Within PBE, NaLiTa2O6 (space group R3, rhombohedral) (-4.5% uniaxial strain along [11-20]) is found to have a volume of 11.4 Å³ per atom.
Sr2CuTeO6 (space group I4/m) was studied in LAK, where its volume equals 12.9 Å³ per atom. As measured, Sr2CuTeO6 (I4/m) has a volume of 12.49 Å³/atom (diffraction).
BaSrRu2O6 (space group Amm2, orthorhombic) (-1.2% biaxial strain in the (001) plane) was studied in MACE-MPA-0 (machine-learned potential), where its volume equals 13.0 Å³ per atom.
Within rSCAN, YSc2InN4 (space group Pmm2) is found to have a volume of 12.5 Å³ per atom.
Rb3Na2Br5 (space group I4/mmm, tetragonal) (+4.5% biaxial strain in the (001) plane) was studied in PET-MAD-S 1.6+D3(BJ) (machine-learned potential), where its volume equals 37.8 Å³ per atom.
Within LDA, 1T-PtTe2 is found to have a volume of 23.7 Å³ per atom. In experiments on PtTe2 (P-3m1), the volume is 24.43 Å³/atom (diffraction).
NiAg3In8 (space group C2, monoclinic) (+1% uniaxial strain along [001]) was studied in PET-OMat-S (machine-learned potential), where its volume equals 22.2 Å³ per atom.
Within PET-MAD-S 1.6 (machine-learned potential), BeF2 (space group Fm-3m, cubic) is found to have a volume of 7.7 Å³ per atom. As measured, BeF2 (P6222) has a volume of 12.43 Å³/atom (diffraction).
Within LDA, In2AlP2As (space group I-4m2, tetragonal) is found to have a volume of 23.9 Å³ per atom.
In3Ga (space group Cmmm, orthorhombic) (-4.5% biaxial strain in the (100) plane) was studied in PET-OMat-S (machine-learned potential), where its volume equals 24.9 Å³ per atom.
Within PET-OMat-S (machine-learned potential), HfMn3Fe3Ge6 (space group P2, monoclinic) (+2% uniaxial strain along [100]) is found to have a volume of 14.1 Å³ per atom.
Within PBE+D3, trigonal Te is found to have a volume of 33.1 Å³ per atom. Experiment gives it a volume of 33.99 Å³/atom (diffraction).
Within PBEsol, AuLiI2 (space group R3m, rhombohedral) is found to have a volume of 32.4 Å³ per atom.
InScAl2Sb4 (space group Pmm2, orthorhombic) was studied in PBEsol, where its volume equals 32.0 Å³ per atom.
Within r2SCAN, CaZrO3 (space group Cm) (-0.8% biaxial strain in the (010) plane) is found to have a volume of 13.0 Å³ per atom. As measured, unstrained CaZrO3 (Pm-3m) has a volume of 12.99 Å³/atom (diffraction).
Within PBEsol, CuAl4 (space group Ccce, orthorhombic) (at 2.5 GPa) is found to have a volume of 16.1 Å³ per atom.